Computed values

Q: What does DFT (r2SCAN) give for ordered Hf0.5Zr0.5Zn (No. 123)?
A: The stiffness coefficient c11 is 157 GPa, the stiffness coefficient c12 is 102 GPa, the stiffness coefficient c13 is 101 GPa, the stiffness coefficient c33 is 159 GPa, the stiffness coefficient c44 is 85.2 GPa and the stiffness coefficient c66 is 83.7 GPa.

Task: estimate the DFT (r2SCAN) result for silver (Ag) (No. 166).
Answer: shear modulus μ 29.8 GPa, Young's modulus of elasticity 81.6 GPa, Poisson's ratio 0.37, theoretical density 10.4 g/cm³, bulk modulus under hydrostatic loading 104 GPa and universal anisotropy 0.37
In the lab, Ag (Fm-3m) shows a Young's modulus of 83 GPa (bulk reference value), a Poisson's ratio of 0.38 (298 K) and a bulk modulus of 104 GPa (300 K). In the lab, Ag (fcc, Fm-3m) shows a shear modulus of 30.3 GPa. In the lab, Ag (phase not stated) shows a density of 10.5 g/cm³ (293 K, cubic).

Q: What does DFT (r2SCAN) give for Mg8ZnAl2 (Immm)?
A: The interband contribution to ε_2 at 3 eV is 6.3 and the interband contribution to ε_2 at 5 eV is 1.0.

Task: estimate the DFT (r2SCAN) result for PdPt2Se4 (No. 227).
Answer: interband contribution to ε_2 at 0.5 eV 4.9, interband contribution to ε_2 at 0.75 eV 5.7, interband contribution to ε_2 at 1 eV 28, interband contribution to ε_2 at 1.25 eV 33, interband contribution to ε_2 at 1.5 eV 25 and interband contribution to ε_2 at 2 eV 24

Task: estimate the DFT (r2SCAN) result for Rh6IrCu (No. 12).
Answer: electric field gradient V_zz at Cu 0.77 ×10²¹ V/m², quadrupole asymmetry parameter for copper 0.82, magnitude of e²qQ/h at the Cu site 4.08 MHz and position of the highest-frequency peak in the copper NQR spectrum 2.26 MHz

Q: What does DFT (r2SCAN) give for BaMgCu (No. 139)?
A: The avg. Bader charge (Ba) is 0.95 e, the avg. Bader charge (Mg) is 1.17 e and the avg. Bader charge (Cu) is -2.12 e.

Task: estimate the DFT (r2SCAN) result for Ba3Gd(BO3)3 (No. 148).
Answer: net magnetic moment μ 0.44 Bohr magnetons per atom

Task: estimate the DFT (r2SCAN) result for SrMg9Au2 (No. 141).
Answer: real part of the dielectric function at 633 nm -18 and ε_2 at 633 nm 15

Q: What does r2SCAN+rVV10 give for BaLaAgTe2Se (Cmcm)?
A: The calculated smallest direct band-gap energy E_g,dir is 1.75 eV and the calculated E_g (with SOC) is 1.18 eV.

Task: estimate the DFT (r2SCAN) result for SrRh5As2 (No. 71).
Answer: ρλ along the worst axis 20.8 ×10⁻¹⁶ Ω m²

Task: estimate the DFT (r2SCAN) result for Y2Ni4GaSn3 (No. 115).
Answer: optical absorption per unit volume of a small spherical particle in water between 400 and 700 nm 21 μm²/μm³ and optical absorption per unit volume of a small spherical particle in water between 700 and 1350 nm 7.6 μm²/μm³

Task: estimate the DFT (r2SCAN) result for V2WCr (P4/mmm).
Answer: unscreened Drude plasma energy 5.67 eV, minimum unscreened plasma energy over polarizations 4.24 eV, position of the lowest plasmon resonance 11.83 eV, solar absorptance α_s (opaque) 38 %, visible light transmission (VLT) through a 10 nm film 13 % and hyperbolic window width 0.00 eV

Task: estimate the DFT (r2SCAN) result for HfFeSn (No. 189).
Answer: ω_p 1.84 eV, v_F,rms 2.62 ×10⁵ m/s, resistivity–mean free path product (ρλ) 41.1 ×10⁻¹⁶ Ω m², minimum plasma energy ħω_p 1.13 eV, ω_p,max 2.76 eV and resistivity × MFP along the best axis 19.5 ×10⁻¹⁶ Ω m²

Task: estimate the DFT (r2SCAN) result for hafnium germanate (HfGeO4) (No. 141).
Answer: shear modulus μ 95.5 GPa, Young's modulus of elasticity 251 GPa, Poisson's ratio 0.31, theoretical density 7.52 g/cm³, bulk modulus under hydrostatic loading 219 GPa and universal anisotropy 1.1
Experiment gives HfGeO4 (I41/a) a bulk modulus of 242 GPa (high-pressure angle-dispersive powder X-ray diffraction).

Task: estimate the r2SCAN+rVV10 result for Sr3YSe4 (No. 65).
Answer: shear modulus μ 35.8 GPa, Young's modulus of elasticity 88.3 GPa, Poisson's ratio 0.24, theoretical density 4.92 g/cm³, bulk modulus under hydrostatic loading 55.6 GPa and universal anisotropy 1.0

Task: estimate the DFT (r2SCAN) result for Ti2RhIrAs2 (Pm).
Answer: Bader volume averaged over Ti sites 10.3 Å3, Bader volume averaged over Rh sites 19.5 Å3, Bader volume averaged over Ir sites 22.0 Å3 and Bader volume averaged over As sites 19.8 Å3

Task: estimate the DFT (r2SCAN) result for TiTaB4 (Immm).
Answer: V/N 8.8 Å³/atom

Task: estimate the DFT (r2SCAN) result for YSn (Pnma).
Answer: electronic density of states at the Fermi level N(E_F) 0.44 per eV per atom

Task: estimate the DFT (r2SCAN) result for Ba2Cu3AuSb4 (No. 115).
Answer: Ba-5d N(E_F) per eV per Ba atom 0.20, Cu-3d N(E_F) per eV per Cu atom 0.15, Au-5d N(E_F) per eV per Au atom 0.15, Sb-5s N(E_F) per eV per Sb atom 0.031 and Sb-5p N(E_F) per eV per Sb atom 0.51

Q: What does DFT (r2SCAN) give for Ni5SnP (No. 123)?
A: The unscreened Drude plasma energy is 3.99 eV, the minimum unscreened plasma energy over polarizations is 3.83 eV, the position of the lowest plasmon resonance is 18.64 eV, the quasi-static Q_LSPR (−ε_1/ε_2) at 633 nm is 0.37, the solar absorptance α_s (opaque) is 39 % and the visible light transmission (VLT) through a 10 nm film is 29 %.

Task: estimate the r2SCAN+U result for manganese titanate (MnTiO3) (No. 12).
Answer: stiffness coefficient c11 112 GPa, stiffness coefficient c12 125 GPa, stiffness coefficient c13 78.3 GPa, stiffness coefficient c22 262 GPa, stiffness coefficient c23 100 GPa and stiffness coefficient c33 183 GPa

Task: estimate the DFT (r2SCAN) result for TmTiO3Cl (No. 12).
Answer: Bader volume averaged over Tm sites 12.8 Å3, Bader volume averaged over Ti sites 7.0 Å3, Bader volume averaged over O sites 13.5 Å3 and Bader volume averaged over Cl sites 26.5 Å3

Task: estimate the DFT (r2SCAN) result for Sc3MnC4 (No. 71).
Answer: electric field gradient V_zz at Mn -1.70 ×10²¹ V/m², quadrupole asymmetry parameter for manganese 0.17, magnitude of e²qQ/h at the Mn site 13.6 MHz, position of the highest-frequency peak in the manganese NQR spectrum 4.05 MHz, electric field gradient V_zz at C 1.37 ×10²¹ V/m² and quadrupole asymmetry parameter for carbon 0.45

Q: What does DFT (r2SCAN) give for Pt2CuZn8 (No. 71)?
A: The first-neighbor distance r(Cu–Zn) is 2.51 angstrom, the first-neighbor distance r(Pt–Zn) is 2.58 angstrom and the Zn–Zn nearest-neighbor distance is 2.60 angstrom.

Task: estimate the DFT (r2SCAN) result for Mo6GaGe (No. 200).
Answer: avg. Bader charge (Mo) 0.15 e, avg. Bader charge (Ga) -0.26 e and avg. Bader charge (Ge) -0.65 e

Task: estimate the DFT (r2SCAN) result for YFe3Ga2 (No. 191).
Answer: optical absorption per unit volume of a small spherical particle in water between 400 and 700 nm 18 μm²/μm³ and optical absorption per unit volume of a small spherical particle in water between 700 and 1350 nm 5.1 μm²/μm³

Q: What does DFT (r2SCAN) give for Fe3Ni3Pt2 (No. 47) (remark: metallic, and in good metals electrons carry most of the heat)?
A: The bulk modulus divided by modulus of rigidity is 2.15, the longitudinal speed of sound is 5.26 km/s, the sound velocity v_T (shear mode) is 2.82 km/s, the average sound velocity is 3.15 km/s, the Debye characteristic temperature is 404 K and the κ_min is 1.1 W/m·K.

Q: What does DFT (r2SCAN) give for CaMg6Ga2 (No. 123)?
A: The unscreened Drude plasma energy is 5.38 eV, the minimum unscreened plasma energy over polarizations is 4.89 eV, the position of the lowest plasmon resonance is 11.65 eV, the quasi-static Q_LSPR (−ε_1/ε_2) at 633 nm is 0.96, the solar absorptance α_s (opaque) is 25 % and the visible light transmission (VLT) through a 10 nm film is 20 %.

Task: estimate the r2SCAN+rVV10 result for KZnInCl4 (P21/m).
Answer: formation energy relative to the convex hull 10 meV atom⁻¹, cohesive energy of the solid 3.07 eV per atom and theoretical density 3.12 g/cm³

Task: estimate the r2SCAN+U result for MgNiF4 (No. 65).
Answer: conduction-band effective mass 27.00 m₀

Q: What does DFT (r2SCAN) give for Y2Rh3Cu (No. 166)?
A: The real part of the dielectric function at 633 nm is -2.1 and the ε_2 at 633 nm is 21.

Task: estimate the DFT (r2SCAN) result for NiCuAu4 (No. 12).
Answer: density of states at the Fermi level with spin-orbit coupling 0.39 per eV per atom